{"compound": "tetragonal WNi6Ga", "space_group": "No. 123", "method": "PBEsol", "volume [Å³ per atom]": 11.3}
{"compound": "monoclinic Fr5BrClI3", "space_group": "No. 8", "method": "r²SCAN", "volume [Å³ per atom]": 56.4}
{"compound": "monoclinic SrCa3Pt2Cu2Al8", "space_group": "No. 8", "method": "r²SCAN", "volume [Å³ per atom]": 20.2}
{"compound": "Hf5Zr2N2", "space_group": "C2/m", "method": "PET-OMat-S (machine-learned potential)", "volume [Å³ per atom]": 18.3}
{"compound": "triclinic CaScMg4Cu4", "space_group": "No. 2", "method": "LDA", "volume [Å³ per atom]": 19.0}
{"compound": "monoclinic Cu2HgGeTe3S", "space_group": "No. 8", "method": "PBEsol", "volume [Å³ per atom]": 25.7}
{"compound": "monoclinic HfSSe", "space_group": "No. 8", "method": "r²SCAN+D3(BJ)", "volume [Å³ per atom]": 23.8}
{"compound": "tetragonal Zr3Co2Cu", "space_group": "No. 123", "method": "PBEsol", "volume [Å³ per atom]": 15.8}
{"compound": "orthorhombic BaSnRhGe2", "space_group": "No. 42", "method": "PBEsol", "volume [Å³ per atom]": 22.4}
{"compound": "Mg4SiGeO8", "space_group": "Pmc21", "method": "PBEsol", "volume [Å³ per atom]": 10.6}
{"compound": "orthorhombic YNbIr2Sb2", "space_group": "No. 31", "method": "PET-MAD-S 1.6+D3(BJ) (machine-learned potential)", "volume [Å³ per atom]": 21.4}
{"compound": "tetragonal In2Sn2BiSb", "space_group": "No. 115", "method": "r²SCAN", "volume [Å³ per atom]": 33.0}
{"compound": "L10 FePt", "space_group": "No. 123", "method": "MACE-MPA-0 (machine-learned potential)", "volume [Å³ per atom]": 14.1, "expt.": "volume 13.80 Å³/atom (diffraction)"}
{"compound": "Sr3RuSb2O6", "space_group": "P-3m1", "method": "MACE-MPA-0 (machine-learned potential)", "volume [Å³ per atom]": 16.2}
{"compound": "Bi2SSeI2", "space_group": "Pm", "method": "rVV10", "volume [Å³ per atom]": 35.6}
{"compound": "orthorhombic Cu2SiSSe2", "space_group": "No. 36", "method": "PET-OMAD-S (machine-learned potential)", "volume [Å³ per atom]": 19.0}